Simulation summary

We ran r²SCAN on Hg3Ca5 in I4/mcm and found that its volume per atom is 30.6 Å³ per atom. When Hg3Ca5 (I4/mcm) is measured, the volume is 30.81 Å³/atom (diffraction).
When Al7Cu16Er6 in Fm-3m is calculated with r2SCAN, with independent particles, the Im(ñ) of the film at 365 nm is 2.25 and the film refractive index at 365 nm is 2.03.
When Pt2Ni3B2 in C2/c is calculated with r²SCAN, the magnetization M is 0.00 μB per atom.
We ran r²SCAN on Al2Ca3O6 in R3 and found that its volumetric mass density is 2.97 g/cm^3, its decomposition energy (negative if stable) is 59 meV per atom and its crystal binding energy relative to isolated atoms is 6.00 eV/atom. Experiment gives Al2Ca3O6 (cubic, Pa-3) a density of 3 g/cm³ (theoretical density).
We ran r²SCAN on Sc4As3S in Pm-3m and found that its shear modulus is 67 GPa and its modulus of elasticity is 162 GPa.
When ZnTe in F-43m is calculated with r²SCAN, the max. k_t² is 0.1 %, the d_33,max is 1.7 pC/N, the maximum longitudinal piezoelectric stress coefficient is 0.11 C m⁻², the maximum effective transverse piezoelectric coefficient e31,f is 0.10 C m⁻², the maximum longitudinal piezoelectric voltage coefficient is 17.9 mV m/N and the (e31,f²/ε)_max is 0.1 GPa.
We ran G0W0 from r2SCAN, with spin-orbit coupling where it matters, averaged at 300 K, over all directions on K4Hf5O12 in P-3m1 and found that its average hole effective mass (G0W0) is 2.32 m_e.
We ran r²SCAN on the (321) surface of Ba2Cu3Sn5 in Ibam and found that its vacuum work function is 3.61 eV.